DFT results

formula & space group & method & result & measured \\
\hline
BN & F-43m & PBE0 & aggregate shear modulus 413 GPa; tensile modulus (isotropic) 924 GPa; Poisson's ratio (polycrystalline average) 0.119; elastic stiffness constant C11 841 GPa; elastic stiffness constant C12 186 GPa; elastic stiffness constant C13 186 GPa & shear modulus = 405 GPa (cubic, polycrystal, 298 K, binderless sintered, grain size 2-12 um), Young's modulus = 846 GPa (cubic, 298 K), Poisson's ratio = 0.15 (cubic), C11 = 820 GPa, C12 = 190 GPa (cubic, 298 K) \\
ZnTe & F-43m & RPBE & aggregate shear modulus 21.3 GPa; tensile modulus (isotropic) 53.7 GPa; Poisson's ratio (polycrystalline average) 0.264; elastic stiffness constant C11 57.0 GPa; elastic stiffness constant C12 28.3 GPa; elastic stiffness constant C13 28.3 GPa & shear modulus = 23.4 GPa, Young's modulus = 61.1 GPa, Poisson's ratio = 0.3, C11 = 73.7 GPa, C12 = 40.78 GPa (cubic, single crystal, 298 K) \\
barium magnesium fluoride (BaMgF4) & Cmc21 & B3LYP & aggregate shear modulus 30.4 GPa; tensile modulus (isotropic) 78.1 GPa; Poisson's ratio (polycrystalline average) 0.282; elastic stiffness constant C11 128 GPa; elastic stiffness constant C12 34.6 GPa; elastic stiffness constant C13 65.4 GPa & shear modulus = 33.18 GPa (orthorhombic, 293 K, Hill average of single-crystal constants, ultrasonic pulse), Poisson's ratio = 0.269 (orthorhombic, 293 K, Hill average of single-crystal constants, ultrasonic pulse) \\
L12-ordered CoPt3 & - & r2SCAN+rVV10 & aggregate shear modulus 102 GPa; tensile modulus (isotropic) 270 GPa; Poisson's ratio (polycrystalline average) 0.323; elastic stiffness constant C11 355 GPa; elastic stiffness constant C12 205 GPa; elastic stiffness constant C13 205 GPa & C11 = 297 GPa (L12 ordered (Cu3Au type), single crystal, 300 K, inelastic neutron scattering) \\
europium boride (EuB6) & Pm-3m & HSE06 & aggregate shear modulus 116 GPa; tensile modulus (isotropic) 279 GPa; Poisson's ratio (polycrystalline average) 0.199; elastic stiffness constant C11 446 GPa; elastic stiffness constant C12 9.0 GPa; elastic stiffness constant C13 9.0 GPa & C11 = 415 GPa (single crystal, 200 K, ultrasonic), C12 = 42 GPa (single crystal, 200 K, ultrasonic) \\
perovskite KNiF3 & Pm-3m & rVV10 & aggregate shear modulus 41.2 GPa; tensile modulus (isotropic) 106 GPa; Poisson's ratio (polycrystalline average) 0.289; elastic stiffness constant C11 159 GPa; elastic stiffness constant C12 46.4 GPa; elastic stiffness constant C13 46.4 GPa & shear modulus = 45.6 GPa (cubic perovskite, 298 K, Hill average of measured single-crystal elastic constants, ultrasonic pulse), Poisson's ratio = 0.273 (cubic perovskite, 298 K, Hill average of measured single-crystal elastic constants, ultrasonic pulse) \\
cubic Cs2KMnF6 & - & HSE06+D3 & aggregate shear modulus 19.5 GPa; tensile modulus (isotropic) 50.1 GPa; Poisson's ratio (polycrystalline average) 0.287 & - \\
3C-SiC & - & OFR2 & aggregate shear modulus 189 GPa; tensile modulus (isotropic) 439 GPa; Poisson's ratio (polycrystalline average) 0.161; elastic stiffness constant C11 389 GPa; elastic stiffness constant C12 130 GPa; elastic stiffness constant C13 130 GPa & shear modulus = 192 GPa (zinc blende (3C, beta), quoted earlier experiment), Young's modulus = 410 GPa (3C, polycrystal), Poisson's ratio = 0.19 (β), C11 = 390 GPa (cubic), C12 = 142 GPa (cubic) \\
post-perovskite CaIrO3 & - & optB88-vdW & aggregate shear modulus 75.7 GPa; tensile modulus (isotropic) 197 GPa; Poisson's ratio (polycrystalline average) 0.305; elastic stiffness constant C11 376 GPa; elastic stiffness constant C12 99.9 GPa; elastic stiffness constant C13 76.7 GPa & - \\
stibnite Sb2S3 & - & revPBE+D3 & aggregate shear modulus 24.4 GPa; tensile modulus (isotropic) 60.9 GPa; Poisson's ratio (polycrystalline average) 0.247; elastic stiffness constant C11 58.4 GPa; elastic stiffness constant C12 21.8 GPa; elastic stiffness constant C13 17.3 GPa & - \\
NdB6 & Pm-3m & HSEsol & aggregate shear modulus 118 GPa; tensile modulus (isotropic) 292 GPa; Poisson's ratio (polycrystalline average) 0.240; elastic stiffness constant C11 502 GPa; elastic stiffness constant C12 30.3 GPa; elastic stiffness constant C13 30.3 GPa & C11 = 469 GPa (single crystal, 200 K, ultrasonic), C12 = 73 GPa (single crystal, 200 K, ultrasonic) \\
rhombohedral B4C & R-3m & vdW-DF-cx & aggregate shear modulus 170 GPa; tensile modulus (isotropic) 409 GPa; Poisson's ratio (polycrystalline average) 0.200; elastic stiffness constant C11 492 GPa; elastic stiffness constant C12 120 GPa; elastic stiffness constant C13 75.9 GPa & shear modulus = 200 GPa, Young's modulus = 458.7 GPa (rhombohedral boron carbide, ceramic, 300 K, resonant ultrasound spectroscopy), Poisson's ratio = 0.207 (B4C type) \\
rock-salt RbI & Fm-3m & rev-vdW-DF2 & aggregate shear modulus 5.68 GPa; tensile modulus (isotropic) 14.7 GPa; Poisson's ratio (polycrystalline average) 0.292; elastic stiffness constant C11 31.0 GPa; elastic stiffness constant C12 2.1 GPa; elastic stiffness constant C13 2.1 GPa & shear modulus = 5.03 GPa, Young's modulus = 13 GPa (polycrystal, 298 K), Poisson's ratio = 0.303 (isotropic average of measured elastic constants), C11 = 25.75 GPa, C12 = 3.82 GPa (cubic, single crystal, 300 K) \\
Hf2SnC MAX phase & P63/mmc & B3LYP & aggregate shear modulus 77.2 GPa; tensile modulus (isotropic) 195 GPa; Poisson's ratio (polycrystalline average) 0.261; elastic stiffness constant C11 235 GPa; elastic stiffness constant C12 85.3 GPa; elastic stiffness constant C13 85.5 GPa & Young's modulus = 237 GPa \\
NaCl-type YbP & - & AM05 & aggregate shear modulus 43.1 GPa; tensile modulus (isotropic) 108 GPa; Poisson's ratio (polycrystalline average) 0.253; elastic stiffness constant C11 189 GPa; elastic stiffness constant C12 14.7 GPa; elastic stiffness constant C13 14.7 GPa & C11 = 270.3 GPa (NaCl structure, single crystal, Brillouin scattering), C12 = 150.4 GPa (NaCl structure, single crystal, Brillouin scattering) \\
alpha-MoSi2 & I4/mmm & revPBE & aggregate shear modulus 177 GPa; tensile modulus (isotropic) 411 GPa; Poisson's ratio (polycrystalline average) 0.160; elastic stiffness constant C11 386 GPa; elastic stiffness constant C12 108 GPa; elastic stiffness constant C13 85.9 GPa & shear modulus = 191 GPa, Young's modulus = 405 GPa (ceramic, approximately 5% porosity), Poisson's ratio = 0.165 (tetragonal, about 95% dense, 5.991 g/cc), C11 = 417 GPa, C12 = 104.2 GPa, C13 = 83.8 GPa \\